formula, symmetry, system, method, remark, volume [Å³/atom], experiment
rhombohedral B3Ba3CdF3Mg2O9, R3, -, SevenNet-0 (machine-learned potential), -, 14.5, -
monoclinic GeHf3O8, C2, -, SevenNet-0 (machine-learned potential), -, 27.9, -
rhombohedral MoNbTaW5, R3m, -, r²SCAN, -, 16.4, -
trigonal AuBiCuSn, P3m1, "biaxial ε_∥ = +2%, (11-20) plane", PW91, -, 23.3, -
cubic BiBr6CuK2, Fm-3m, -, GGA-PBE, -, 33.7, -
rhombohedral C2SiTi, R3m, +0.8% strain applied along the [11-20] axis, MACE-MPA-0 (machine-learned potential), -, 11.8, -
orthorhombic AgAuCl3Cs2I3, Fmm2, -, GGA-PBE, -, 39.5, -
tetragonal AuNi3PtZn3, P-4m2, "biaxial ε_∥ = -1.6%, (100) plane", PET-OMat-S (machine-learned potential), -, 13.2, -
tetragonal HfO7SnSr3, I4mm, -, MACE-MPA-0 (machine-learned potential), -, 14.8, -
Mn2BO4, P21/c, -, PBE+U, -, 10.8, -
ZrO2, P42/nmc, -1.5% biaxial strain in the (110) plane, rigid-ion Morse (force field), doubtful, 10.7, unstrained ZrO2 (P42/nmc): volume 11.13 Å³/atom (diffraction)
hexagonal B6Mg2Mo, P6/mmm, -, PET-OMat-S (machine-learned potential), -, 9.3, -
rhombohedral AlGaO3, R-3, "biaxial ε_∥ = +1.6%, (0001) plane", PET-MAD-S 1.6+D3(BJ) (machine-learned potential), -, 9.2, -
rhombohedral ClCuGaP, R3m, +3% strain applied along the [0001] axis, GGA-PBEsol, -, 20.5, -
monoclinic O3SnZn, C2/m, -1% strain applied along the [010] axis, GGA-PBEsol, -, 12.2, -
trigonal As2Au2EuK, P-3m1, -, GGA-PBEsol, -, 24.7, -
rhombohedral MoTi, R-3m, at p = 6 GPa, SevenNet-0 (machine-learned potential), doubtful: it relaxed to a cell whose proportions differ from the given one's by over 8%, 16.0, -
SnSeTe, P3m1, -, rev-vdW-DF2, -, 29.0, -
Hf2TiVN4, Cmmm, -1% biaxial strain in the (001) plane, MACE-MPA-0 (machine-learned potential), -, 10.5, -
wurtzite MnTe, P63mc, at p = 3 GPa, PET-OMat-S (machine-learned potential), -, 29.8, MnTe (P63/mmc) at ambient pressure: volume 25.08 Å³/atom (diffraction)
cubic InLi2Sn, Fm-3m, at p = 4 GPa, PET-OMAD-S (machine-learned potential), -, 17.4, -
NiCrO4, Cmcm, -1% uniaxial strain along [100], CHGNet 0.3.0 (machine-learned potential), -, 12.1, unstrained NiCrO4 (Cmcm): volume 11.57 Å³/atom (diffraction)
MnCoPd3Ni3, P-4m2, -, SevenNet-l3i5 (machine-learned potential), -, 12.9, -
cubic AlSb, F-43m, -, PBEsol+D3(BJ), -, 28.5, volume 28.86 Å³/atom (diffraction)